Computed values

Formula & Symmetry & Case & Theory & Remark & Computed band gap [eV] & measured \\
\hline
MgGeO2 & Pm & - & r²SCAN & - & 2.45 & - \\
Mg3ZnSi4P8 & P1 & - & PBE0 & - & 3.12 & - \\
In4P2AsSb & P-4m2 & +0.75% biaxial strain in the (001) plane & HSE06 & - & 0.42 & - \\
LaRuFe2O6 & R3 & - & PBEsol & - & 0.00 & - \\
Yb3YNi4Sb4 & P-43m & at 12 GPa & r²SCAN & - & 0.00 & - \\
TiAlC2 & P4/mmm & - & LDA & - & 0.00 & - \\
GaB3SbP3 & R3m & - & HSE03 & doubtful: the step to a band edge, which was taken from another method's bands, may not hold here & 0.00 & - \\
CoZnO3 & R-3 & +1% uniaxial strain along [0001] & PBEsol & - & 0.00 & - \\
argutite (germanium(IV) oxide) & - & started as rutile & HSE06@PBE & - & 3.17 & optical gap 5.35 eV (rutile, direct-allowed transition) \\
w-boron nitride & - & +3% biaxial strain in the (0001) plane & LDA & - & 5.16 & unstrained BN (hexagonal, P63/mmc): band gap 6.0 eV \\
In4Ga2Sb3As3 & P-4m2 & +2% uniaxial strain along [110] & LDA & - & 0.00 & - \\
c-boron monophosphide & - & - & PBE & - & 1.24 & band gap 2.0 eV (300 K) \\
YTaO4 & P-4m2 & at 8 GPa & GW (G0W0 from PBE) & - & 3.66 & YTaO4 (phase not stated) at ambient pressure: optical gap 5.0 eV (luminescence excitation spectrum) \\
AuHgPb8 & C222 & - & r2SCAN+rVV10 & - & 0.00 & - \\
Ba2LaAu3O7 & Pmmm & on the lattice of Ba2LaCu3O7 & r²SCAN & - & 0.00 & - \\
ZrO2 & P42/nmc & - & HSE06@PBE & - & 6.06 & band gap 5.8 eV (tetragonal) \\
TaMoSe4 & - & 2D sheet, -2.4% biaxial strain in its plane & PBE & - & 0.00 & - \\
cubic strontium hafnium oxide & Pm-3m & +0.8% uniaxial strain along [110] & HSE06@PBE & - & 5.46 & unstrained SrHfO3 (cubic perovskite, Pm-3m): band gap 6.1 eV \\
MgScTe2I & I-4m2 & - & GW (G0W0 from PBE) & - & 1.94 & - \\
Ge6SSe3Te2 & C2/m & at 1.5 GPa & HSE06 & - & 0.22 & - \\
Au3Ag3Sn2 & Pmm2 & at 2.5 GPa & LDA & - & 0.00 & - \\
SnSi3CGe3 & Cm & -0.75% biaxial strain in the (001) plane & WC & - & 0.15 & - \\
D022 TaNi3 & I4/mmm & - & LDA & - & 0.00 & - \\
Al2PSb & R3m & - & GW (G0W0 from PBE) & - & 1.24 & - \\